Calculated properties

CaH2S2 in P-3m1, on the lattice of SrH2S2 by revPBE0 → computed VBM–CBM gap 5.59 eV
Ag₃Al₄ in R3̄m, no. 166 by r2SCAN-L → computed VBM–CBM gap 0.00 eV
BiSbSc₈Te₆ in Fmm2, no. 42, under uniaxial strain of +2% in the [010] direction, other dimensions fixed by r²SCAN → nearest-neighbor distance averaged over all atoms 2.960 Å, distance from bismuth to the closest atom in its first coordination shell 2.988 Å, longest Bi–neighbour distance in the first coordination sphere 2.995 Å
Se₂TeZn₃ in I4̄m2, no. 119 by PBEsol → hole effective mass (harmonic mean over directions) 0.198 m0, Voigt–Reuss–Hill shear modulus 26.48 GPa, modulus of elasticity (Hill average) 69.17 GPa, C11 102.6 GPa, C12 28.57 GPa
CoTi in Pm3̄m, no. 221, (110) biaxial strain, ε = -2% by PBEsol → density of states within about 0.2 eV of the Fermi energy 1.158 states/eV per atom, mean magnitude of the group velocity on the Fermi surface 3.262 10⁵ m/s, spin polarization near E_F 7.18 %, maximum site-projected spin moment 0.668 Bohr magnetons, strain energy per atom 8.759 meV atom⁻¹, half-trace of the in-plane stress tensor (compression negative) -5.296 GPa
Al₄CdGa₂La in P4/mmm, no. 123 by PBEsol → density of states within about 0.2 eV of the Fermi energy 0.354 states/eV per atom, Voigt–Reuss–Hill shear modulus 36.89 GPa, modulus of elasticity (Hill average) 94.53 GPa, C11 101.9 GPa, C12 50.82 GPa, C13 53.11 GPa
BrF₃PdTl₂ in Amm2, no. 38, [001], [100] shear strain component = +4.5% by HSE06 → computed VBM–CBM gap 2.91 eV
La6CoSn2 in P-62m, -1.5% biaxial strain in the (0001) plane by PBEsol → atomic volume 28.6 Å3/atom
Ga₈S₃Se₄Te in P3m1, no. 156, (0001) biaxial strain, ε = -2.4% by GW (G₀W₀@r2SCAN) → computed VBM–CBM gap 1.06 eV
GeNiV in P6̄2m, no. 189 by BEEF-vdW → density of states within about 0.2 eV of the Fermi energy 0.777 states/eV per atom, spin polarization near E_F 12.21 %, maximum site-projected spin moment 1.096 Bohr magnetons
C₁₂H₁₂N₂Te₂ in P1̄, no. 2, under uniaxial strain of +3% in the [001] direction, other dimensions fixed by r2SCAN+D3(BJ) → strain energy per atom 0.503 meV atom⁻¹, applied uniaxial stress (σ > 0 for tension) 0.483 GPa
As₄Pd₄Y₃ in Immm, no. 71, fixed Y₃Co₄As₄ cell by r²SCAN → nearest-neighbor distance averaged over all atoms 2.483 Å, Pd-site bond distance averaged over the first neighbor shell 2.369 Å
In6AlSb7 in R3m, +2% uniaxial strain along [0001], other dimensions held by r²SCAN → strain energy per atom 3.596 meV atom⁻¹, applied uniaxial stress (σ > 0 for tension) 1.666 GPa
CaYSe2 in R-3m by vdW-DF2 → reflectivity at 589 nm 8.756 %, RI at 589 nm 1.625, 589 nm extinction coefficient 0.483, RI at 193 nm 1.776, 193 nm extinction coefficient 2.120
C₄Se₆ in P2₁/c, no. 14 by mBEEF → optical absorption threshold at 10 per micron 1.790 eV, reflectivity at 589 nm 29.64 %, RI at 589 nm 3.076, 589 nm extinction coefficient 0.934, RI at 193 nm 1.960, 193 nm extinction coefficient 0.773
A15 Mo₃Sn in Pm3̄n, no. 223 by WC → density of states within about 0.2 eV of the Fermi energy 0.571 states/eV per atom
Ag₂BaSe₃SnTe in P1, no. 1, -3% biaxial strain in (001), no Poisson relaxation by SevenNet-0 (machine-learned potential) → strain energy per atom 8.717 meV atom⁻¹, half-trace of the in-plane stress tensor (compression negative) -1.637 GPa
Si in Pm-3m, +2.25% biaxial strain in the (001) plane, other dimensions held by AM05 (remark: doubtful: the k-mesh, or the interpolation on it, may be too coarse) → strain energy per atom 15.62 meV atom⁻¹, half-trace of the in-plane stress tensor (compression negative) 6.110 GPa
PbMgSn2Te4 in Cmmm by WC → formation energy per atom -0.44 eV atom⁻¹
Li₂S₄ScY in P2/m, no. 10 by r²SCAN → Voigt–Reuss–Hill shear modulus 36.05 GPa, modulus of elasticity (Hill average) 88.92 GPa, Poisson's ratio (Hill) 0.233, polycrystalline P-wave velocity 5.896 km s⁻¹, S-wave velocity of the polycrystalline material 3.478 km s⁻¹
Fe₂NbSe₉Sr₃ in P3̄m1, no. 164 by PBEsol → formation energy per atom -0.84 eV atom⁻¹
Cu₄Ti in I4/m, no. 87 by LDA → density of states within about 0.2 eV of the Fermi energy 0.524 states/eV per atom
In₂NbO₈Ta in P2, no. 3, (010) biaxial strain, ε = -2.4% by PBEsol → unit-cell parameter a 4.729 Å, cell length b 5.959 Å, length of lattice vector c 5.035 Å, density 7.393 g/cm3, nearest-neighbor distance averaged over all atoms 1.950 Å, distance from tantalum to the closest atom in its first coordination shell 1.896 Å
CaGa₄O₇ in C2/c, no. 15, uniaxial [100] strain of +0.8% by MACE-MPA-0 (machine-learned potential) → atomic volume 14.1 Å3/atom [observed: unstrained CaGa4O7 (C2/c): volume = 13.36 Å³/atom (diffraction)]